compound & symmetry & functional & volume [Å³ per atom] & expt. \\
\hline
Ge2N2O & Cmc21 & MACE-MPA-0+D3(BJ) (machine-learned potential) & 14 & volume = 13.68 Å³/atom (diffraction) \\
SrHfNb$_2$O$_8$ & #8 & DFT-PBEsol & 13 & - \\
In$_2$NP & #160 & SevenNet-l3i5 (machine-learned potential) & 21 & - \\
rutile magnesium fluoride & #136 & r²SCAN+D4 & 11 & volume = 10.87 Å³/atom (diffraction) \\
zirconium nickel tin half-Heusler & - & DFT (LDA) & 18 & volume = 19.04 Å³/atom (diffraction) \\
RuCoCu$_2$ & #156 & PET-OMat-S (machine-learned potential) & 12 & - \\
Co$_2$HfSi$_2$ & #139 & DFT-PBE & 13 & - \\
NbOI$_2$ (niobium oxide diiodide) & #5 & PBE+D3(BJ) & 27 & - \\
NbV$_3$O$_8$ & #21 & SevenNet-l3i5 (machine-learned potential) & 12 & - \\
HfSnO$_4$ & #65 & SevenNet-l3i5 (machine-learned potential) & 13 & - \\
3R-silver indium oxide & - & DFT-PBEsol & 15 & volume = 14.63 Å³/atom (diffraction) \\
Sr2ZrTiO6 & I4/m & r²SCAN+D3(BJ)-ATM & 13 & - \\
BC8 carbon & - & CHGNet 0.3.0 (machine-learned potential) & 6 & C (Fd-3m): volume = 5.67 Å³/atom (293 K, diffraction) \\
HfTiV$_2$Zn$_{12}$ & #139 & PBE+D3(BJ) & 14 & - \\
RuIr & P4/mmm & DFT-PBE & 14 & - \\
orthorhombic tridymite (silica) & #20 & non-SCC DFTB (tight binding) & 14 & volume = 15.08 Å³/atom (diffraction) \\
LiOH (lithium hydroxide) & #129 & SevenNet-l3i5+D3(BJ) (machine-learned potential) & 8 & volume = 9.08 Å³/atom (diffraction) \\
BN (boron nitride) & #187 & DFT (LDA) & 9 & BN (F-43m): volume = 5.91 Å³/atom (diffraction) \\
TiPtPb & F-43m & DFT-PBEsol & 20 & - \\
CdIn$_2$S$_4$ (cadmium indium sulfide) & #82 & DFT-PBEsol & 25 & CdIn2S4 (Fd-3m): volume = 22.48 Å³/atom (diffraction) \\
BiSb3Te6 & Pm & PBE+D3(BJ) & 32 & - \\
bcc antimony & - & PET-OMat-S (machine-learned potential) & 27 & Sb (R-3m): volume = 29.99 Å³/atom (78 K, diffraction) \\
Y$_2$O$_3$ (yttria) & #60 & DFT-PBEsol & 14 & Y2O3 (Ia-3): volume = 14.91 Å³/atom (diffraction) \\
Nb6InPb & Pm-3 & DFT-PBEsol & 18 & - \\